DFT results

Calculations on rhombohedral SnSb₂Te₄ (#166) (+1.2% biaxial strain parallel to (0001)) with r2SCAN+rVV10 yield a V/N of 32.9 A^3/atom. When unstrained SnSb2Te4 (R-3m) is measured, the volume is 31.94 Å³/atom (diffraction).

Calculations on trigonal Ba₂SrAs₂ (#164) (+0.75% biaxial strain parallel to (0001)) with DFT-PBEsol yield a V/N of 35.3 A^3/atom.

With WC, we obtain for rhombohedral SbAlF₆ (#148) a V/N of 13.2 A^3/atom.

Calculations on rhombohedral KInC₂O₆ (#148) (-0.8% biaxial strain parallel to (0001)) with DFT (LDA) yield a V/N of 12.5 A^3/atom.